DFT results

Task: estimate the DFT-r2SCAN result for orthorhombic Sr₃Y₂Si₃ (space group Fmm2, no. 42).
Answer: largest atom-resolved magnetic moment 0.05 μB, μ_0M_s 0.00 T and unsigned degree of spin polarisation at EF 0.00 %

Q: What does DFT-r2SCAN give for orthorhombic Mg₂ZnO₃ (space group Immm, no. 71)?
A: The net spin moment is 0.0 μB per atom.

Q: What does DFT-r2SCAN give for triclinic Cu₃Ni₂Al₃S₈ (space group P1, no. 1) (remark: the magnetic order is undecided)?
A: The largest atom-resolved magnetic moment is 1.28 μB and the μ_0M_s is 0.00 T.

Task: estimate the DFT-r2SCAN result for orthorhombic PtO (space group Pmmm, no. 47).
Answer: average volume per atom 13 A^3/atom
Experiment gives PtO (P42/mmc) a volume of 12.34 Å³/atom (diffraction).